Crystal, Symmetry, System, Method, Remark, Result, experiment
indium telluride (InTe), -, free-standing 2D crystal, DFT-PBEsol, without LO-TO splitting, highest Γ-point phonon frequency 204 cm⁻¹, -
bismuth vanadium selenide (BiVSe4), P-6m2, -, PBE+D3(BJ), -, density 6.933 g cm⁻³; average nearest-neighbor distance 2.714 Å; cell length a 3.505 Å; c 12.96 Å; average distance from the Se site to its 3 nearest neighbors 2.714 Å, -
face-centered cubic Cu, -, -, EAM (force field), -, longitudinal wave speed c_L in a polycrystal 4.752 km/s; transverse acoustic velocity v_T in polycrystalline form 2.317 km/s; θ_D from the mean sound velocity 340.2 K, "longitudinal speed of sound = 5 km/s (298 K), transverse speed of sound = 2.26 km/s (293 K, isotropic solid), Debye temperature = 343 K (calorimetric, low temperature)"
fcc Co, -, -, PBE+rVV10L, -, C12 181.6 GPa; C44 152.8 GPa; largest atomic spin magnetic moment 1.637 Bohr magnetons; Voigt-Reuss-Hill Poisson ratio ν_VRH 0.295; longitudinal wave speed c_L in a polycrystal 6.311 km/s; transverse acoustic velocity v_T in polycrystalline form 3.405 km/s, "C12 = 160 GPa (298 K), C44 = 92 GPa (298 K), Poisson's ratio = 0.337 (β (fcc), 298 K); Co (P63/mmc): longitudinal speed of sound = 5.732 km/s, transverse speed of sound = 3.04 km/s; Co (cubic close-packed (fcc), nanocrystalline, Fm-3m): ordered moment = 1.8 μB (film, 21.6 nm, for Co, 300 K, SQUID magnetometry)"